Ag10InSn (space group C2/m), +3% biaxial strain in the (001) plane by r²SCAN+SOC -> computed bandgap 0.00 eV
Rb2HgSnTe4 (space group I-42m) by LDA -> frequency of the lowest Γ-point optical mode (negative values denote imaginary frequencies) 24.78 1/cm
Tl2VF6 (space group Fm-3m) by MACE-MPA-0 (machine-learned potential) (remark: without LO-TO splitting) -> ω_max(Γ) 578 1/cm
FeCu3 (space group P4/mmm) by PBEsol -> single-crystal elastic constant C33 212.6 GPa, single-crystal elastic constant C44 93.35 GPa, max. atomic spin moment ms 2.721 μB, Hill-averaged Poisson ratio 0.345
ordered Ca0.5Sr2.5As2 (space group P-3m1) by PBEsol -> Debye temperature from elastic constants 211.2 K
Cu2CdGeTe2Se2 (space group C2) by PET-OMAD-S (machine-learned potential) -> isotropic shear modulus μ (Hill approximation) 20.44 GPa, Hill Young's modulus EH 54.71 GPa, Hill-averaged Poisson ratio 0.338, aggregate compressional wave velocity VP 3.742 km/s, transverse sound velocity vt of the polycrystalline aggregate 1.851 km/s, Debye temperature from elastic constants 210.9 K
W3Se2Te4 (space group P-6m2), -1.6% uniaxial deformation along [0001] by HISS -> computed bandgap 0.56 eV
BaTiTa2O8 (space group C2/m) by HSE06 -> computed direct band gap 4.719 eV
NiB (space group I41/amd) by rev-vdW-DF2 -> atomic volume 8.0 Å^3/atom [experiment: NiB (Cmcm): volume 8.02 Å³/atom (diffraction)]
Cu2Zn4AlSi (space group P-6m2), lattice parameters set to Pt2Zn4AlSi values by HSE06 -> computed bandgap 0.00 eV
Li2TlAlSe4 (space group I-4) by r2SCAN -> lattice parameter a 5.947 Å, cell parameter along the c axis 11.41 Å, ρ 4.618 g/cm3, mean nearest-neighbour distance 2.470 Å, shortest center-to-vertex distance in the Li coordination polyhedron 2.538 Å, longest center-to-vertex distance in the Li coordination polyhedron 2.572 Å
Hf4O (space group Pm-3m) by TM -> density of states within about 0.2 eV of the Fermi energy 0.689 states/eV per atom
K (space group Im-3m), under biaxial strain of -2% in the (001) plane by r2SCAN -> ρ 0.857 g/cm3, mean nearest-neighbour distance 4.619 Å, shortest center-to-vertex distance in the K coordination polyhedron 4.619 Å, longest center-to-vertex distance in the K coordination polyhedron 4.619 Å, out-of-plane strain ε⊥ for the (001) orientation 3.176 % [experiment: unstrained K (cubic, Im-3m): density 0.86 g/cm³ (293 K)]
Zr3CuPtNiAl3 (space group P-6) by HSE06 -> computed bandgap 0.00 eV
Ga5Al2P3Sb4 (space group R3m), at 3 GPa by HSE06 -> atomic volume 24.1 Å^3/atom
Hf2CuIr (space group Fm-3m) by PBEsol -> frequency of the lowest Γ-point optical mode (negative values denote imaginary frequencies) 74.51 1/cm